Computed values

| Crystal | Space group | System | Functional | Remark | Result | expt. |
|---|---|---|---|---|---|---|
| Cs3VSe4 | I-43m | - | r2SCAN, averaged at 300 K, over all directions | - | average effective mass of holes 2.30 mₑ | - |
| Zn12ZrSi5O24 | P1 | - | r2SCANh | - | calculated energy gap 4.36 eV | - |
| InZnAsSe | #160 | (11-20) slab | the study of adsorption in HSE06 (starting from r2SCAN's structures) | - | adsorption energy E_ads of H at the HSE06 level 0.57 eV | - |
| Pr2TeO6 | P212121 | - | HSE | 4f levels left out | calculated energy gap 5.01 eV | band gap 3.7 eV (powder, diffuse reflectance) |
| Cu4Y3Ge4 | #71 | (121) slab | RPBE | - | RPBE E_ads(CO2, molecular) -0.90 eV | - |
| PtRb2C2 | #164 | - | HSE | - | calculated lowest direct bandgap 1.81 eV; calculated Eg^SOC 1.51 eV | - |
| MgNa4Si2Se6 | #5 | - | HSE | - | calculated lowest direct bandgap 3.79 eV; calculated Eg^SOC 3.71 eV | band gap 2.85 eV (monoclinic), band gap 2.85 eV (UV-vis-NIR diffuse reflectance) |
| SnZn2SiN4 | #31 | (010) slab | G₀W₀@r2SCAN, with the vacuum from r2SCAN | - | G0W0 ionization potential 6.62 eV; electron affinity from one-shot GW 3.86 eV | - |
| Ti3ScN4 | #65 | - | r²SCAN | - | elongation of the Wulff shape 1; ECS flatness 1; mean specific surface energy of the Wulff polyhedron 1.455 J m⁻²; 5 nm particle formation energy -1.859 eV per atom; equilibrium morphology sphericity 0.81 | - |
| NbSe2Cl2 | #2 | Y_Nb defect | r2SCAN+rVV10, against HSE06's band edges | - | acceptor charge transition level referenced to the VBM 1.07 eV; depth of the deepest CTL from the closest band edge 0.80 eV | - |
| B2 PdSc | - | (221) slab | GGA-PBEsol | - | work function 3.49 eV | - |
| VCu3Te3Se | #160 | - | r2SCAN+rVV10 | - | volume 24.1 Å³/atom | - |
| Ag2BaGeS4 | #121 | - | r²SCAN | - | formation enthalpy -0.93 eV per atom | - |
| L11 PtCu | R-3m | neutral Cu vacancy, Cu-rich | r²SCAN | - | formation energy 1.03 eV | - |
| La8Si8CO28 | #1 | no spin | r²SCAN | - | formation enthalpy -3.29 eV per atom | - |
| Sr3Al2N4 | Pnna | - | HSE06 with spin-orbit coupling | - | Eg,dir − Eg (HSE06+SOC) 0.06 eV; SOC-induced band gap narrowing (HSE06) 0.00 eV | - |
| zinc blende GeSi | - | K_i defect | r²SCAN | may include the filling of a band | K–host binding energy for a single guest atom -4.03 eV; voltage for inserting one potassium atom -4.03 V | - |
| WAg8Sb7S8 | #8 | - | r2SCAN+rVV10 | - | crystal density 5.71 g/cm3; decomposition energy ΔEd (compound minus competing phases) 284 meV per atom; E_coh 3.21 eV per atom | - |
| Ni3V2O8 (nickel orthovanadate) | #64 | - | a learned potential, on slabs that it relaxed and DFT didn't | - | Wulff-averaged surface energy from slabs optimized by a machine learning interatomic potential without DFT relaxation 1.18 J m⁻²; percentage area of the dominant form in the equilibrium habit, from slabs optimised with a machine-learned interatomic potential and not DFT 37 %; Wulff shape flatness (MLIP-relaxed slabs, no DFT relaxation) 1.03; elongation of the Wulff construction from slabs optimized with a machine learning interatomic potential but not with DFT 1.088; ECS sphericity from MLFF-relaxed slabs without DFT relaxation 0.95 | - |
| BiPr15I16O80 | #5 | - | r²SCAN | 4f moments left out | magnetic moment 0.00 μ_B/atom | - |
| NbRbOI4 | #5 | - | r²SCAN | - | shear modulus G 7 GPa; elastic modulus 17 GPa | - |
| InSbTe | Pnma | - | derived from a search for surface states (r2SCAN+rVV10) | - | surface-to-bulk band gap ratio (semilocal DFT) 100 % | - |
| Sb3Te2 | #166 | - | r²SCAN | - | formation enthalpy -0.04 eV per atom | - |
| KSbS2 | #15 | - | r2SCAN+rVV10 | - | volume 28.6 Å³/atom | - |